Computed values

Within PBEsol, ordered Mg₀.₃₇₅Zn₀.₆₂₅O (P3m1) (ordered P3m1 structure with 38% unlike-atom pairs) is found to have a computed energy band gap of 1.38 eV.
hcp lanthanum (P6₃/mmc) (under biaxial strain of +0.8% in the (0001) plane) was studied in revPBE+D3(BJ), where its cell volume per atom equals 36.9 Å3/atom. Experimentally, unstrained La (Fm-3m) has a volume of 37.03 Å³/atom (diffraction).
Within r2SCAN, Al₃As₂Sb (I-4m2) is found to have a computed energy band gap of 1.51 eV.
WSeS (tungsten sulfoselenide) (P-6m2) (under uniaxial strain of -2.25% in the [11-20] direction) was studied in PBE0@PBE, where its computed energy band gap equals 1.61 eV. In experiments on WSeS (P3m1), the optical gap is 1.9 eV (film, 1 layer, 0 K, photoluminescence).
Within PET-OMAD-S (machine-learned potential), TlBiSe₂ (thallium bismuth selenide) (R-3m) (under biaxial strain of -2.4% in the (0001) plane) is found to have a cell volume per atom of 28.1 Å3/atom.
In2GaAlSb4 (Pm) (-1.6% biaxial strain in the (100) plane) was studied in PBEsol, where its cell volume per atom equals 31.1 Å3/atom.
Within PBE, Nb₄N₅ (I4/m) is found to have a cell volume per atom of 11.3 Å3/atom. In experiments on Nb4N5 (I4/m), the volume is 11.28 Å³/atom (diffraction).
PrFe2GaPb (I4mm) was studied in LDA (remark: not the ground state), where its enthalpy of formation equals -0.08 eV atom⁻¹.